DFT results

In4SbAs3 (space group P-43m) | DFT (PBEsol) | lattice constant a 6.202 Å
CdZnO2 (space group P3m1), S substituting for O (next to 1 Cd and 3 Zn), 1 in 18 | DFT (PBE) | calculated widest gap near the Fermi level 0.374 eV | calculated gap between filled and empty levels 0.192 eV
rutile GeO2 (space group P42/mnm, no. 136), (100)-oriented surface, 11.1 Å thick film | PBE+D3(BJ) | ionization potential 8.3 eV
hexagonal close-packed Ni | WC | density of states within about 0.2 eV of the Fermi level 1.979 states/eV per atom | spin polarisation near the Fermi level -82.76 % | largest spin moment on one atom 0.643 μB [lab value: Ni (Fm-3m): ordered moment = 0.62 μB (for Ni, neutron scattering)]
Bi2SSeTe (space group R3m, no. 160), sheet, 3-layer stack | HSE06@PBE (remark: doubtful) | electron affinity 5.4 eV
W3MoS4Se4 (space group P3m1, no. 156) | PBE+D3(BJ) | lattice constant a 3.213 Å | lattice constant c 24.92 Å
Ga6P5As (space group P3m1), Ge substituting for P (site 1 of 5), 1 in 15 | DFT (r2SCAN) (remark: doubtful: it includes the strain energy of another functional's geometry) | substitution energy 1.8 eV
In8SbP3As4 (space group R3m, no. 160) | PET-OMAD-S (machine-learned potential) | formation energy -0.2 eV/atom
Mg2AlIn (space group P2/m, no. 10), zinc atom occupying an aluminum lattice site (Zn_{Al}), sublattice concentration 1/8 | PET-MAD-S 1.6 (machine-learned potential) | substitution energy -0.1 eV
Ga2PAs (space group P3m1, no. 156), germanium atom occupying a gallium lattice site (Ge_{Ga}) (site 1 of 6), sublattice concentration 1/18 | DFT (PBEsol) | lattice constant a 3.917 Å | lattice constant c 19.41 Å | mean distance from the doped site to its 4 nearest neighbours 2.478 Å | change in volume per atom 0.695 %
ScTlS2 (space group P63/mmc, no. 194) | DFT (r2SCAN) | calculated smallest direct gap 2.018 eV
perovskite KMgF3, antimony atom occupying a magnesium lattice site (Sb_{Mg}), sublattice concentration 1/7 | DFT (PBEsol) | substitution energy 7.6 eV
Bi3SbTe6 (space group Pm, no. 6), sheet, 2-layer stack | PBE+D3 (remark: doubtful) | ionization potential 4.2 eV
Ti2Co4AgAl (space group Cmmm), (100) surface, 9.1 Å film | DFT (PBEsol) | density of states within about 0.2 eV of the Fermi level 0.659 states/eV per atom
Bi2SbAsSeTe5 (space group Pm, no. 6), sheet, 1L | HSE06@PBE | electron affinity 4.3 eV
W2B (space group I4/mcm, no. 140), neutral interstitial nitrogen (N_{i}), supercell of 24 atoms, under tungsten-rich conditions | DFT (PBEsol) | formation energy 2.1 eV
Zn2GeO4 (space group I-42d, no. 122), neutral vacant germanium site (Va_{Ge}), 28 atoms per supercell | DFT (PBEsol) | net spin moment of the cell 4 μB | largest spin moment on one atom 0.631 μB
Sn2GeSiO8 (space group C2, no. 5) | DFT (PBEsol) (remark: doubtful) | hole mass (harmonic mean over directions) 4.340 m_e
AlVC2 (space group P63mc, no. 186), (10-10)-oriented surface, 14.2 Å thick film | hybrid DFT (HSE06) (remark: doubtful: the step to a band edge, which was taken from another method's bands, may not hold here) | electron affinity 5.0 eV
CuVOTe (space group P4/nmm), (100) surface, 5.4 Å film | DFT (PBEsol) | mean distance to the nearest neighbour 2.221 Å | distance between the film's outermost nuclei 4.955 Å | shortest distance between two atoms 1.915 Å
PbSnO2 (space group P4mm, no. 99), sheet, 1L | rev-vdW-DF2 (remark: doubtful) | electron affinity 3.4 eV
Fe2SSe (space group P4mm, no. 99), sheet, 1L | rev-vdW-DF2 | formation energy -0.4 eV/atom
C (space group Fd-3m), (111) surface, 6.2 Å film, hydrogen-capped | r2SCAN+D4 | electron affinity 0.6 eV
NaLiNb2O6 (space group R3, no. 146) | DFT (PBE) | volume 12 Å³/atom